γ-germanium monotelluride [Pnma] / rVV10 / bulk modulus B0 28 GPa [measured: GeTe (R3m): bulk modulus = 36.7 GPa (resonant ultrasound spectroscopy at room temperature)]
BaSiO3 [Amm2] / DFT (PBE) / bulk modulus B0 82 GPa
TaSi7C8 [P3m1] / PET-OMAD-S (machine-learned potential) / bulk modulus B0 210 GPa
ScAl3N4 [Pm-3m] / PET-OMat-S (machine-learned potential) / bulk modulus B0 221 GPa
Cs2Ca2Cl5Br [Cmmm] / PET-OMAD-S (machine-learned potential) / bulk modulus B0 25 GPa
lutetium orthotantalate (LuTaO4) [P21] / DFT (PBE) / bulk modulus B0 171 GPa
WZrTe8 [P422] / DFT (PBE) / bulk modulus B0 32 GPa
antifluorite disodium oxide / DFT (PBEsol) / bulk modulus B0 49 GPa [measured: bulk modulus = 55.6 GPa (synchrotron powder X-ray diffraction in a diamond anvil cell)]
SnSi4C5 [Imm2] / MACE-MPA-0 (machine-learned potential) / bulk modulus B0 195 GPa
NaCl-type tin(II) selenide / optB88-vdW / bulk modulus B0 48 GPa [measured: SnSe (alpha-SnSe, GeS type, orthorhombic Pnma): bulk modulus = 31.1 GPa (synchrotron powder XRD in DAC)]
ordered W0.5Mo0.5S2 [P-3m1] / rVV10 / bulk modulus B0 59 GPa
Al3LaO6 [R3] / DFT (PBE) / bulk modulus B0 180 GPa
ZnCdGe2O6 [R3] / MACE-MPA-0 (machine-learned potential) / bulk modulus B0 97 GPa
Cu2O [Pn-3m] / DFT-LDA (remark: doubtful) / bulk modulus B0 166 GPa [measured: bulk modulus = 112 GPa (cuprite, simple cubic, quoted earlier experiment)]
fcc iridium [Fm-3m] / CHGNet 0.3.0 (machine-learned potential) / bulk modulus B0 350 GPa [measured: bulk modulus = 339 GPa (fcc, high-pressure powder XRD)]
Zn2CdSe3 [P3m1] / SevenNet-l3i5 (machine-learned potential) / bulk modulus B0 51 GPa
HfSi5C6 [P3m1] / GFN1-xTB (tight binding) / bulk modulus B0 176 GPa
SnPbSe2 [P4/mmm] / PET-OMat-S (machine-learned potential) / bulk modulus B0 47 GPa
Rb5CuSe3 [P-62m] / PET-MAD-S 1.6 (machine-learned potential) / bulk modulus B0 13 GPa
molybdenum (Mo) [Im-3m] / EAM (force field) / bulk modulus B0 261 GPa [measured: bulk modulus = 261 GPa (293 K)]
ordered AlAs0.5Sb0.5 [P-4m2] / PET-OMat-S (machine-learned potential) / bulk modulus B0 57 GPa
ordered Al0.5In0.5 [R-3m] / DFT (PBE) / bulk modulus B0 47 GPa
Cs [Im-3m] / optB88-vdW / bulk modulus B0 3 GPa [measured: bulk modulus = 2 GPa (298 K, isothermal)]
Al2InNP2 [P3m1] / PET-MAD-S 1.6+D3(BJ) (machine-learned potential) / bulk modulus B0 94 GPa
Cs2FCl [P4/mbm] / vdW-DF-C09 / bulk modulus B0 24 GPa
MgFeTe2 [P3m1] / PET-OMat-S (machine-learned potential) / bulk modulus B0 38 GPa
GaAlAsSb [Pm] / SevenNet-0 (machine-learned potential) / bulk modulus B0 49 GPa
Ti4ZrN5 [Immm] / PET-MAD-S 1.6 (machine-learned potential) / bulk modulus B0 244 GPa
1T-hafnium disulphide [P-3m1] / PBE+D3(BJ) / bulk modulus B0 39 GPa [measured: bulk modulus = 31.9 GPa]
MoPdGe [P-62m] / MACE-MPA-0 (machine-learned potential) (remark: doubtful: it relaxed to a cell whose proportions differ from the given one's by over 8%) / bulk modulus B0 200 GPa
PbBaO2 [R-3m] / MACE-MPA-0 (machine-learned potential) / bulk modulus B0 39 GPa
ZnLi6Cl8 [Fm-3m] / MACE-MPA-0 (machine-learned potential) / bulk modulus B0 32 GPa